{"compound": "stannous oxide", "space_group": "P2₁2₁2₁", "expt.": "SnO (P4/nmm): formation enthalpy -285.8 kJ/mol (298 K)", "method": "r2SCAN", "formation energy from the elements [eV atom⁻¹]": -1.29}
{"compound": "BaLaAu4", "space_group": "I-4m2", "system": "(100) surface, 8.4 Å film", "method": "PBEsol", "WF [eV]": 3.14}
{"compound": "Y₅Ir₄Ni", "space_group": "P4/mmm", "method": "BEEF-vdW", "calculated band gap [eV]": 0.00}
{"compound": "CrMnRh₄Al₂", "space_group": "P4/mmm", "method": "PBEsol+DMFT", "highest long-lived on-site d-electron moment in the paramagnetic (PM) phase [Bohr magnetons]": 3.933, "largest instantaneous d-electron local moment [Bohr magnetons]": 4.043}
{"compound": "LiTlSe2", "space_group": "I-42d", "system": "(110) surface, 6.3 Å film", "method": "r2SCAN", "IP [eV]": 5.92}
{"compound": "TaMoFe₄", "space_group": "P-3m1", "method": "EAM (force field)", "single-crystal elastic constant C44 [GPa]": 77.95, "Poisson's ratio (Voigt–Reuss–Hill average)": 0.321, "longitudinal wave velocity of the polycrystalline aggregate [km s⁻¹]": 5.615, "transverse acoustic velocity v_T in polycrystalline form [km s⁻¹]": 2.883, "Θ_D (elastic) [K]": 408.0}
{"compound": "HfTi₂SiO₈", "space_group": "P2", "system": "neutral titanium vacancy (V_Ti) (site 2 of 2), 24-atom supercell", "method": "HSE06", "calculated E_gap (HOMO-LUMO) [eV]": 1.721, "total spin moment per cell [Bohr magnetons]": 4, "maximum spin magnetic moment on a single atom [Bohr magnetons]": 0.723}
{"compound": "ZnIn4P4S", "space_group": "R3m", "system": "(11-20) surface, 8.2 Å film", "method": "PBEsol", "IP [eV]": 5.29}
{"compound": "CaP₂N₄", "space_group": "Cc", "system": "molybdenum-for-phosphorus substitution (Mo_P) (site 2 of 2), on 1 of 8 sublattice sites", "method": "LDA", "remark": "doubtful: it includes the strain energy of another functional's geometry", "substitution energy E_sub [eV]": 2.93}
{"compound": "PdAuNiSn2", "space_group": "P3m1", "system": "(11-20) surface, 4.4 Å film", "method": "PET-OMat-S (machine-learned potential)", "γ_surf [J/m²]": 0.68}
{"compound": "Ga₂Al₂PAs₃", "space_group": "Pmm2", "method": "HSE06", "calculated maximum gap around the Fermi energy [eV]": 1.972, "calculated E_gap (HOMO-LUMO) [eV]": 1.972}
{"compound": "Fe₂Ga₂S₅", "space_group": "P6₃/mmc", "system": "atomically thin sheet, thickness of 2 layers", "method": "HSE06", "remark": "not the ground state", "maximum spin magnetic moment on a single atom [Bohr magnetons]": 3.643}
{"compound": "Ni₂CuAl₃", "space_group": "P2₁/m", "system": "neutral aluminum antisite on the nickel site (Al_Ni) (site 1 of 2), 24-atom supercell", "method": "r2SCAN", "D(E) averaged from about 0.4 eV below to about 0.4 eV above E_F [states/eV per atom]": 0.238}
{"compound": "TaMoO₄", "space_group": "I4₁md", "system": "(100) slab, film thickness 6.9 Å", "method": "HISS", "calculated minimum vertical band gap [eV]": 0.867}
{"compound": "CsRb₃RhO₄", "space_group": "Cm", "method": "MACE-MPA-0 (machine-learned potential)", "Hill shear modulus [GPa]": 11.48, "Young's modulus (Voigt–Reuss–Hill average) [GPa]": 29.93, "highest phonon frequency at q = 0 for the cell used in the calculation [cm⁻¹]": 610.5, "ΔE_mix vs. C2/m Cs₄RhO₄ and C2/m Rb₄RhO₄ [meV/atom]": 2.565, "Poisson's ratio (Voigt–Reuss–Hill average)": 0.304, "longitudinal wave velocity of the polycrystalline aggregate [km s⁻¹]": 3.040}
{"compound": "Mg₂AgAlSe₄", "space_group": "I-42m", "method": "HSE06", "V/N [A^3/atom]": 25.5}
{"compound": "CeAl", "space_group": "Cmcm", "expt.": "saturation moment per atom 0.8 μB (in a saturating field, 2 K, magnetisation at 140 kOe)", "method": "MVS", "net spin moment [μ_B/atom]": 0.46}
{"compound": "Ga3NPSb", "space_group": "P3m1", "system": "(11-20) surface, 3.7 Å film", "method": "r2SCAN", "IP [eV]": 5.57}
{"compound": "1T-TaS2", "space_group": "P-3m1", "system": "sheet, 5 layers", "method": "r2SCAN+D3(BJ)", "average nearest-neighbor distance [angstrom]": 2.465, "geometric thickness (center to center of the outermost atoms) [angstrom]": 26.75, "average interlayer spacing [angstrom]": 5.929}
{"compound": "FeCoPt", "space_group": "P-6m2", "system": "(11-20) slab, film thickness 4.1 Å", "method": "PBEsol", "D(E) averaged from about 0.2 eV below to about 0.2 eV above E_F [states/eV per atom]": 0.920, "spin polarization near the Fermi level [%]": -63.50, "maximum spin magnetic moment on a single atom [Bohr magnetons]": 2.935}
{"compound": "Co₂Ni₃Cu₂", "space_group": "Cm", "method": "PET-OMat-S (machine-learned potential)", "bulk elastic modulus [GPa]": 182}
{"compound": "ordered Cd₀.₅Zn₀.₅O", "space_group": "Pna2₁", "system": "(010) slab, film thickness 13.7 Å", "method": "PBEsol", "IP [eV]": 5.92}
{"compound": "Sn₈Ge₂S₉Se", "space_group": "P1", "system": "neutral tin antisite on the sulfur site (Sn_S) (site 5 of 9), 40-atom supercell", "method": "HSE12", "calculated E_gap (HOMO-LUMO) [eV]": 0.000}
{"compound": "ringwoodite (magnesium orthosilicate)", "expt.": "Mg2SiO4 (Pnma): optical gap 8.4 eV (optical absorption and reflectivity)", "method": "PBEsol", "calculated maximum gap around the Fermi energy [eV]": 4.929, "calculated E_gap (HOMO-LUMO) [eV]": 4.929}
{"compound": "TiSbTe", "space_group": "Immm", "method": "r2SCAN+SOC", "D(E) averaged from about 0.2 eV below to about 0.2 eV above E_F [states/eV per atom]": 0.173}
{"compound": "Sr₂Cu", "space_group": "I4/mmm", "method": "r2SCAN", "D(E) averaged from about 0.2 eV below to about 0.2 eV above E_F [states/eV per atom]": 0.973, "Fermi velocity averaged over the Fermi surface [10⁵ m/s]": 4.017}
{"compound": "BaPdAs", "space_group": "P-6m2", "system": "(11-20) slab, film thickness 10.8 Å", "method": "r2SCAN", "D(E) averaged from about 0.2 eV below to about 0.2 eV above E_F [states/eV per atom]": 0.751}
{"compound": "potassium hexachlorocadmate", "space_group": "R-3c", "system": "neutral potassium vacancy (V_K) (8-fold site), 44-atom supercell", "method": "r2SCAN+rVV10", "total spin moment per cell [Bohr magnetons]": 1, "maximum spin magnetic moment on a single atom [Bohr magnetons]": 0.070}
{"compound": "V₂SnO₆", "space_group": "P-31m", "method": "r2SCAN+rVV10", "D(E) averaged from about 0.4 eV below to about 0.4 eV above E_F [states/eV per atom]": 0.416, "spin polarization near the Fermi level [%]": 99.10, "maximum spin magnetic moment on a single atom [Bohr magnetons]": 1.002}
{"compound": "PdSe₆I₂", "space_group": "P-1", "system": "atomically thin sheet, thickness of 4 layers", "method": "HSE06+D3", "conduction band minimum below the vacuum level [eV]": 4.42}
{"compound": "ScPd₁₄Ag", "space_group": "P4/mmm", "system": "neutral palladium vacancy (V_Pd) (site 2 of 5), 32-atom supercell", "method": "HSE03", "D(E) averaged from about 0.4 eV below to about 0.4 eV above E_F [states/eV per atom]": 0.874}
{"compound": "Hf4NbMoN6", "space_group": "Amm2", "method": "HSE06", "calculated band gap [eV]": 0.00}